orthorhombic tungstia [Pbcn, orthorhombic], under an applied pressure of 9 GPa | GGA-PBEsol | atomic volume 12 Å³/atom; vs experiment: WO3 (P21/c) at ambient pressure: volume = 13.24 Å³/atom (diffraction)